Q: What does DFT (PBEsol) give for Mn5O8 (manganese oxide) in C2/m (remark: doubtful: this method may have relaxed the cell to another structure than the given one)?
A: The net magnetic moment μ is 0.08 μB/atom.

Task: estimate the WC result for Ni6GaAl in P4/mmm (at 1.5 GPa).
Answer: net magnetic moment μ 0.16 μB/atom

Experiment gives Ni0.5Pt0.5 (alloy, Fm-3m) a saturation moment per atom of 0.22 μB (average moment per atom).
Task: estimate the revPBE result for L10 PtNi.
Answer: net magnetic moment μ 0.48 μB/atom

Q: What does AM05 give for KTiSe2 in R3m (-4.5% biaxial strain in the (0001) plane, other dimensions held)?
A: The net magnetic moment μ is 0.00 μB/atom.